DFT results

Zr₅Ge₃ (space group P6₃/mcm); optB86b-vdW; volume per atom 19.6 A^3/atom
C15 LaPt₂ (space group Fd3̄m); MS2; net magnetic moment μ 0.00 μB/atom
NaBa₄Sb₃O₁₂ (space group Im3̄m); hybrid DFT (HSE06); a 8.288 Å [lab value: a = 8.278 Å (298 K, diffraction)]
β-gallium oxide, geometry: r2SCAN; r2SCAN with independent particles and r2SCAN's gap, at long wavelengths; refractive index (RI) 1.93; birefringence 0.0231 [lab value: refractive index 1.88 (single crystal, at 980 nm, higher of two values)]
NaCl-type thorium monosulfide; BEEF-vdW; a 5.734 Å [lab value: a = 5.685 Å (X-ray diffraction)]
dysprosium oxide (Dy₂O₃) (space group Ia3̄); vdW-DF2; enthalpy of formation -3.92 eV per atom [lab value: formation enthalpy -1865 kJ/mol, or -3.8667 eV/atom (from heat of combustion of Dy metal)]
orthorhombic cesium lead bromide; MS2; enthalpy of formation -1.34 eV per atom
half-Heusler ErPdBi; r2SCAN0 (remark: 4f levels left out); theoretical min. direct gap 0.89 eV
Pd₂HfIn (space group Fm3̄m); r2SCANh; a 6.535 Å [lab value: a = 6.53 Å (L2_1 Heusler, polycrystal, powder XRD)]
1T-titanium diselenide (space group P3̄m1); AM05; stiffness matrix element C33 9.1 GPa; stiffness matrix element C44 6.4 GPa; stiffness matrix element C66 40.8 GPa [lab value: C33 39 GPa (trigonal, single crystal, inelastic neutron scattering), C44 14.3 GPa (trigonal, single crystal, inelastic neutron scattering), C66 39 GPa (trigonal, single crystal, inelastic neutron scattering)]
γ-tungsten trioxide, geometry: r2SCAN; an optimally tuned hybrid with spin-orbit coupling; theoretical E_g 3.21 eV [lab value: band gap 2.75 eV (crystalline)]
lithium hydride (LiH) (space group Fm3̄m); SCAN; volume per atom 8.1 A^3/atom [lab value: volume 8.16 Å³/atom (diffraction)]
scheelite-type sodium periodate; HSE06+D3; theoretical min. direct gap 4.08 eV
Nd₃Te₄ (space group I4̄3d); r2SCAN+rVV10; enthalpy of formation -1.70 eV per atom
BaV₂O₆·H₂O (space group P2₁2₁2₁); PBE+D3; bulk elastic modulus 35 GPa
Nb₂AlC MAX phase; optB88-vdW; longitudinal sound speed 7.15 km s⁻¹; shear sound velocity 4.21 km s⁻¹; T_D 565 K [lab value: longitudinal speed of sound 7165 m/s (211 MAX phase), transverse speed of sound 4306 m/s, or 4.306 km/s (211 MAX phase), Debye temperature 577 K (211 MAX phase, from elastic constants)]
chalcopyrite cadmium tin arsenide; vdW-DF-cx; enthalpy of formation -0.07 eV per atom [lab value: formation enthalpy -60.7 kJ/mol]
rutile nickel fluoride; hybrid DFT (HSE06); T_D 466 K [lab value: Debye temperature 459 K (single crystal, from elastic constants)]
Rb₄Ge(P₂Se₆)₂ (space group Pca2₁); RPBE (remark: it relaxed far from the starting structure); a 15.551 Å; unit-cell parameter b 8.196 Å; cell parameter along the c axis 25.744 Å [lab value: a = 14.188, b = 7.357, c = 24.291 Å (293 K, diffraction, on the paper's own axes)]
wurtzite cadmium sulfide; PET-OMat, harmonic, on a structure that the potential relaxed and DFT didn't (remark: without LO-TO splitting); highest phonon wavenumber at q = 0 (without LO–TO splitting) 281 cm-1 [lab value: CdS (F-43m): highest zone-centre phonon 246 cm⁻¹ (film, 4.1 nm, 100 K, in situ resonant Raman)]
hercynite (iron aluminate); LAK; volume per atom 9.8 A^3/atom [lab value: volume 9.69 Å³/atom (diffraction)]
BaTiSi₃O₉ (space group P6̄c2); r2SCAN+rVV10; enthalpy of formation -3.24 eV per atom
pyrite-type ruthenium disulfide (space group Pa3̄); BEEF-vdW; a 5.678 Å [lab value: a = 5.6 Å (pyrite, 298 K, X-ray diffraction)]
sodalite-type Ca₄Al₆WO₁₆ (space group I4̄3m); MS2; enthalpy of formation -3.00 eV per atom
C15 ZrZn₂ (space group Fd3̄m); DFT-PBE; enthalpy of formation -0.30 eV per atom [lab value: formation enthalpy -148 kJ/mol (298 K)]
orthorhombic PdS2 (space group Pbca); MS2; enthalpy of formation -0.26 eV per atom [lab value: formation enthalpy -81.2 kJ/mol (298 K)]
rhenium trichloride (ReCl₃) (space group R3̄m); r2SCAN0; theoretical E_g 2.49 eV
PbVO2(SeO3)F (space group Pbca); optB88-vdW; a 8.172 Å; unit-cell parameter b 13.003 Å; cell parameter along the c axis 9.866 Å [lab value: a = 8.147, b = 13.026, c = 9.812 Å (293 K, diffraction, on the paper's own axes)]
Ti3SiC2 (space group P63/mmc); DFT (r2SCAN); volume per atom 12.0 A^3/atom [lab value: volume 11.89 Å³/atom (diffraction)]
wurtzite GaN (space group P63mc), on the r2SCAN structure; DFT-PBEsol (remark: on the structure from r²SCAN, of the electrons alone, at long wavelengths); refractive index (RI) 2.43; birefringence 0.0375 [lab value: refractive index 2.6 (at 400 nm)]
hcp Tc (space group P63/mmc); vdW-DF2; stiffness matrix element C33 456 GPa; stiffness matrix element C44 102 GPa; stiffness matrix element C66 114 GPa
Sr2Bi2O5 (space group Pnma); r2SCANh; enthalpy of formation -2.11 eV per atom